Calculated properties

| Crystal | Symmetry | Case | Functional | Remark | Result | lab value |
|---|---|---|---|---|---|---|
| RhNaSe2 (11-20) surface | No. 166 | 9.4 Å thick layer | SCAN | doubtful: it includes the strain energy of another functional's geometry | surface energy γ 0.92 J/m² | - |
| PdFeLa2O6 | No. 148 | neutral La monovacancy, supercell of 30 atoms | HSE12s | not the ground state | net spin magnetic moment per cell 15 μ_B; largest on-site spin moment 4.212 μ_B | - |
| TaSn2TiS8 | - | nanosheet | r2SCAN+SOC | - | E_vac − EF 5.82 eV | - |
| AlAgSTe | No. 9 | - | rMS-RPBEl | - | atomic volume 26.0 Å^3/atom | - |
| Al5ZrSc2 (100) surface | No. 139 | 6.1 Å thick layer | HSE06 | doubtful: it includes the strain energy of another functional's geometry | surface energy γ 1.46 J/m² | - |
| TiHf3Se4Te4 | No. 156 | substitutional Bi on the Se site (site 3 of 4), substituted fraction x = 1/12 | r2SCAN+D3(BJ) | - | a-axis length 3.803 Å; unit cell dimension c 26.13 Å; ⟨d⟩ from the doped site to its 3 NNs 2.919 Å; change in average atomic volume 0.838 % | - |
| In4AgNi | No. 123 | - | r2SCAN | - | density of states N(E) averaged over approximately EF ± 0.4 eV 0.388 states/eV per atom | - |
| Ir2B3 | No. 194 | neutral B monovacancy (6-fold site), supercell of 70 atoms | PBEsol | - | density of states N(E) averaged over approximately EF ± 0.4 eV 0.242 states/eV per atom | - |
| Al3InSb4 | No. 1 | - | HSE06 | - | direction-averaged hole mass mh (harmonic mean) 0.188 mₑ | - |
| silver indium selenide | No. 166 | substitutional Au on the Ag site, substituted fraction x = 1/7 | HSE06 | - | density of states N(E) averaged over approximately EF ± 0.4 eV 0.159 states/eV per atom | - |
| RuNbSi | No. 189 | - | HSE06 | doubtful: it includes the strain energy of another functional's geometry | E_f -0.81 eV/atom | - |
| α-CrSr2O4 (001) surface | No. 139 | 18.8 Å thick layer | PBEsol | - | computed band-gap energy 0.00 eV | CrSr2O4 (I4/mmm): band gap 0.3 eV (film, in-plane optical conductivity) |
| V3CaSb4 | No. 69 | substitutional Sn on the Sb site (6-fold site), substituted fraction x = 1/16 | r2SCAN | - | density of states N(E) averaged over approximately EF ± 0.4 eV 0.713 states/eV per atom | - |
| Al7GaLa2 | No. 115 | neutral La monovacancy, supercell of 30 atoms | r2SCAN | - | mean outward relaxation of the nearest neighbours around the defect -0.015 Å; largest displacement magnitude among host-lattice atoms 0.066 Å | - |
| Ga7PAs6 | Cm | neutral Ga vacancy (site 4 of 7), 42-atom cell, from the pure elements | SOGGA | doubtful: it includes the strain energy of another functional's geometry | energy of formation 3.15 eV | - |
| Al2GaN2P | No. 1 | neutral Al monovacancy (site 2 of 4), 24-atom supercell, referenced to the pure elements | OFR2 | doubtful: it includes the strain energy of another functional's geometry | energy of formation 3.46 eV | - |
| Co4SiGe | No. 31 | - | r2SCAN | - | density of states N(E) averaged over approximately EF ± 0.4 eV 0.711 states/eV per atom; degree of spin polarisation around EF -39.16 %; largest on-site spin moment 1.154 μ_B | - |
| NbTa2Sc3C6 | - | thin (010)-oriented layer, approximately 14 Å in thickness, {11-20}-oriented with respect to the parent hexagonal axes | PBEsol | - | density of states N(E) averaged over approximately EF ± 0.2 eV 0.248 states/eV per atom | - |
| RhRu6 | C2/m | - | MACE-MPA-0 (machine-learned potential) | - | atomic volume 14.1 Å^3/atom | - |
| AuIn8Bi2 | C2/m | - | MVS | - | density of states N(E) averaged over approximately EF ± 0.4 eV 0.387 states/eV per atom | - |
| In2AgMnSe4 | No. 121 | - | HSE06 | - | largest on-site spin moment 4.368 μ_B | - |
| Pb2NaKBr6 | No. 146 | substitutional Al on the Pb site (site 1 of 2), substituted fraction x = 1/6 | r2SCAN | - | a-axis length 7.704 Å; unit cell dimension c 20.45 Å; ⟨d⟩ from the doped site to its 6 NNs 2.725 Å; change in average atomic volume -2.908 % | - |
| beta-NaFeO2-type magnesium tin nitride (100) surface | - | 8.9 Å thick layer | HSE06 | - | CBM depth below vacuum 4.08 eV | - |
| Pb4SrSe2S3 | No. 71 | - | LDA | doubtful: it includes the strain energy of another functional's geometry | E_f -1.01 eV/atom | - |
| Cd2GeSe4 | I-42m | (101) surface, 21.0 Å film | PBEsol | - | CBM depth below vacuum 4.51 eV | - |
| NbSiSe | No. 129 | nanosheet, 1-layer-thick film | HISS+SOC | doubtful | E_vac − EF 4.67 eV | - |
| Pb2Tl2Se3 | No. 12 | - | PET-MAD-S 1.6 (machine-learned potential) | - | atomic volume 32.3 Å^3/atom | - |
| hexagonal gadolinium oxide | No. 164 | substitutional Ce on the Gd site, substituted fraction x = 1/12 | PBEsol | doubtful | net spin magnetic moment per cell 77.66 μ_B; largest on-site spin moment 6.756 μ_B | - |
| LaNiCuAl2 | P4/nmm | (100) surface, 8.4 Å film | rMS-RPBEl | - | density of states N(E) averaged over approximately EF ± 0.2 eV 0.689 states/eV per atom | - |
| AgPd2W | No. 123 | - | SevenNet-l3i5 (machine-learned potential) | - | atomic volume 15.8 Å^3/atom | - |
| Tl2CuAgCl6 | No. 139 | substitutional Ga on the Tl site, substituted fraction x = 1/8 | r2SCAN | doubtful: the cell's symmetry or starting geometry may have kept it from a lower structure | ΔE_sub 1.30 eV | - |
| Fe5As (010) surface | No. 65 | 5.9 Å thick layer | r2SCAN+SOC | - | density of states N(E) averaged over approximately EF ± 0.2 eV 0.769 states/eV per atom; largest on-site spin moment 2.915 μ_B; highest atom-resolved orbital moment mL in absolute value 0.057 μ_B | - |